InNbS2Se2 in Pm | PBE+D3(BJ) | computed bandgap 0.00 eV
InAlPSb in P3m1 | HSE | computed bandgap 0.59 eV
hexagonal molybdenum ditelluride, +2% isotropic strain within the (0001) plane | HSE06@PBE | computed bandgap 1.00 eV [experimental value: unstrained MoTe2 (2H, P63/mmc): band gap 1.0 eV]
HfZrTaS$_6$, two-dimensional structure, in-plane ε$_{xx}$ = ε$_{yy}$ = +3% | GGA-PBE | computed bandgap 0.00 eV
ordered Mg$_{0.75}$Cd$_{0.25}$Te in P$\bar{4}$3m | GGA-PBEsol | computed bandgap 1.83 eV [experimental value: Mg0.75Cd0.25Te (alloy, F-43m): band gap 2.8 eV (film)]
HfGeTi$_2$O$_8$ in Pmm2 | r2SCAN+D3(BJ) | computed bandgap 3.05 eV
Ge$_2$SiC$_3$ in P3m1 | DFT-LDA | computed bandgap 0.00 eV
H2CdO2 in P-3m1, -0.8% biaxial strain in the (0001) plane | GW (G0W0@PBE) | computed bandgap 3.33 eV [experimental value: H2CdO2 (P-3m1): band gap 4.45 eV (nanostructure, 40 nm, optical absorption)]